Computed values

| Crystal | Space group | Case | Functional | Remark | Result | experimental value |
|---|---|---|---|---|---|---|
| tetragonal LiMgIn2 | P4/mmm | - | phonons alone in r2SCAN, at 300 K | - | electron λ_mfp (300 K, r2SCAN) 15.4 nm | - |
| orthorhombic KTlBi2S4 | Imma | - | r2SCAN+rVV10 | - | mass density 6.18 g cm⁻³; formation energy ΔEcp relative to the most competing phases 18 meV atom⁻¹; cohesion energy 3.29 eV per atom | - |
| cubic Rb2MgSnF6 | Fm-3m | - | r2SCAN+rVV10 | - | calculated band gap 4.60 eV | - |
| tetragonal magnesium nitride chloride (Mg2NCl) | I-42d | - | r2SCAN | - | modulus of rigidity (G) 27.3 GPa; Young modulus 71.5 GPa | - |
| NdTmSbTe3 | Pmm2 | - | r2SCAN+rVV10 | - | cell volume per atom 28.8 Å^3/atom | - |
| tetragonal Rb2LiBiF6 | P4/mmm | - | HSE06 | - | calculated minimum direct band gap 5.85 eV; mass density 4.89 g cm⁻³; formation energy ΔEcp relative to the most competing phases 97 meV atom⁻¹ | - |
| hexagonal Sc5Ge3 | P6_3/mcm | - | r2SCAN | - | √⟨v_F²⟩ 2.00 10⁵ m/s | - |
| trigonal Ti4MoSb | P-3m1 | - | r2SCAN | - | largest atomic magnetic moment 1.03 μB; magnetic polarization J 0.00 T; absolute DOS spin polarization at EF 0.0 % | - |
| rhombohedral Hf2Ni2Bi3 | R3m | - | LDA | - | magnetic moment per atom 0.00 Bohr magnetons per atom | - |
| K2TeSe2 | Cmc21 | - | r2SCAN+rVV10 | - | ΔHf -0.98 eV per atom | - |
| rhombohedral Sc3Ni15Rh5P6 | R3m | - | PBEsol | - | mass density 8.08 g cm⁻³; DOS at EF 0.60 per eV per atom | - |
| tetragonal Ba5Nb8O18 | P4/mmm | - | r2SCAN, for the best-conducting or the mean polarisation | above a zero of ε1 at 2.22 eV that is too damped to count | energy of the first plasmon for the polarisation of highest conductivity or averaged over polarisations 13.54 eV | - |
| rhombohedral LuBiO3 | R3c | - | r2SCAN+D4 | - | ΔHf -2.58 eV per atom | - |
| hexagonal SnTaN2 | P6_3/mmc | - | r2SCAN | - | calculated band gap 0.00 eV | - |
| orthorhombic Y4HgTe3 | Cmmm | - | r2SCAN+rVV10 | - | cell volume per atom 28.9 Å^3/atom | - |
| hexagonal LiCuS | P6_3/mmc | - | HSE06 | - | calculated band gap 2.15 eV | LiCuS (phase not stated): optical gap = 2.0 eV (assuming indirect transition, sputtered film, optical transmission and reflection) |
| monoclinic CuNiO2 | C2/m | - | r2SCAN+U | - | ΔHf -1.01 eV per atom | - |
| triclinic molybdenum trisulfide (MoS3) | P-1 | - | HSE06+D3 | - | magnetic moment per atom 0.00 Bohr magnetons per atom | - |
| rhombohedral GaAlGe2Te2 | R3m | - | r2SCAN, on the structure from HSE06, of the electrons alone, at long wavelengths | - | r2SCAN refractive index 2.958; Δn (r2SCAN) 0.755 | - |
| rhombohedral ScInSe2 | R-3m | temperature: 600, bands: hse06, carriers: electrons, doping: 19 | phonons at Γ and the response to a field (r2SCAN+rVV10) | - | static dielectric constant εs (AMSET input) 40.7; effective polar optical phonon energy ħω_po 19 meV | - |
| beta-lithium aluminum hydride | - | - | r2SCAN | - | calculated band gap 4.56 eV | - |
| hexagonal ScCd3 | P6_3/mmc | - | r2SCAN | - | cell volume per atom 21.1 Å^3/atom | volume = 21.05 Å³/atom (diffraction) |
| orthorhombic lead(II) oxide (PbO) | Ibam | - | r2SCAN, of the electrons alone, at long wavelengths | - | optical refractive index 2.364; birefringence 0.215 | PbO (litharge, P4/nmm): refractive index = 2.61 (average index); PbO (phase not stated): size of the birefringence = 0.13 |
| monoclinic RhReAs2Te2 | P2_1 | - | r2SCAN | - | optical dielectric constant 22.56 | - |